DFT results

CdMg₂O₃ in P-3m1, pressure: 6 GPa by evGW0@PBEsol → computed smallest valence-to-conduction band gap at the same k-point 4.281 eV
MgRh2Zn in Fm-3m, on the lattice of MgRh2Si by LDA → density of states N(E) averaged over approximately E_F ± 0.2 eV 0.732 states/eV per atom, mean Fermi velocity ⟨v_F⟩ 5.006 10⁵ m/s
ScGaAl2N4 in P3m1, -1% uniaxial strain along [0001] by r2SCAN → volume per atom 11.6 Å³/atom
Ag₂BaGeSSe₃ in P1, +2% strain along the [100] axis, no transverse cell relaxation by r2SCAN (remark: without LO-TO splitting) → highest Γ-point phonon frequency 359 cm-1
HfSeH₂ in Pmn2₁, +2% strain along the [100] axis, no transverse cell relaxation by HSE06 → computed band gap 0.62 eV
CdTe by Stillinger-Weber (force field) → volume per atom 34.0 Å³/atom [observed: volume 34.01 Å³/atom (diffraction)]
ZnVNb₄ in Amm2 by r2SCAN → mass per unit volume 8.148 g/cm³, average nearest-neighbor distance 2.743 Å, lattice constant a 3.366 Å, unit cell dimension b 4.439 Å, c lattice constant 13.31 Å, average bond length from V to its 8 closest atoms 2.758 Å
AlZnSc₂ in Cmmm by PBEsol → volume per atom 18.4 Å³/atom
CuLa₂LiO₂S₂ in P-4m2, biaxially strained by +1.6% in the (100) plane, cell otherwise fixed by PBEsol → static relative permittivity 21.8
AlSiCN in P3m1, ε_[11-20] = -2.4%, uniaxial by AM05 → volume per atom 10.3 Å³/atom
ScS in P-6m2, using the ScSe cell parameters by LDA → computed band gap 0.00 eV [observed: unstrained ScS (Fm-3m): band gap 0 eV (metallic, no gap)]
V₂Co₃O₈ in P-1 by OFR2 → largest on-site spin moment 2.594 μ_B
Cr₄VTi in F-43m by MACE-MPA-0 (machine-learned potential) → formation energy -0.04 eV/atom
Sc₂Si in P-62m, using the Ti₂Si cell parameters by PBEsol → density of states N(E) averaged over approximately E_F ± 0.2 eV 1.109 states/eV per atom
NbCrBa₂SO₅ in I4mm by PBEsol (remark: not the ground state) → volume per atom 14.3 Å³/atom
CdPt₂CaSr in Imm2 by r2SCAN → lowest zone-centre optic mode frequency (negative when imaginary) 75.72 cm-1